DFT results

Crystal & Symmetry & System & Functional & Atomic volume [Å^3/atom] & experiment \\
\hline
tetragonal Al$_{6}$MoNb & P4/mmm, #123 & uniaxial strain ∥ [001]: -3% & r²SCAN+SOC & 15.1 & - \\
Ag6Si & R-3m & - & r²SCAN+rVV10 & 16.7 & - \\
rhombohedral Ag$_{3}$KS$_{2}$ & R$\bar{3}$m, #166 & - & PBEsol & 22.5 & - \\
tetragonal BaCu$_{2}$O$_{2}$ & I4$_{1}$/amd, #141 & +3% (110) biaxial strain & LDA & 15.7 & unstrained BaCu2O2 (I41/amd): volume 16.48 Å³/atom (diffraction) \\
tetragonal CuReO$_{4}$ (copper(I) perrhenate) & I4$_{1}$cd, #110 & - & PBE0 & 15.9 & - \\
monoclinic AlCu$_{2}$ & C2/c, #15 & - & PET-OMAD-S (machine-learned potential) & 12.3 & - \\
orthorhombic Co$_{6}$FePd & Pmm2, #25 & - & PBEsol & 11.1 & - \\
orthorhombic Ba$_{2}$MgZn & Imm2, #44 & - & HSE06 & 37.4 & - \\